DFT results

Task: estimate the DFT (LDA) result for Ga5As4Sb (R3m, No. 160).
Answer: volume 23 Å3/atom

Q: What does PBEsol+D3(BJ) give for IO2F (iodine dioxide fluoride) (Cc, No. 9) (remark: doubtful: this method may have relaxed the cell to another structure than the given one)?
A: The lowest optical-branch frequency at the BZ center (negative for an imaginary mode) is 82.32 cm-1.

Task: estimate the WC result for Nb3W2C5 (P-6m2, No. 187).
Answer: N(E) within ~0.2 eV of E_F 0.543 states/eV per atom

Task: estimate the mBEEF result for α-germanium(II) telluride (R3m, No. 160) (external pressure of 2 GPa).
Answer: volume 25 Å3/atom
Experiment gives GeTe (Fm-3m) at ambient pressure a volume of 26.81 Å³/atom (diffraction).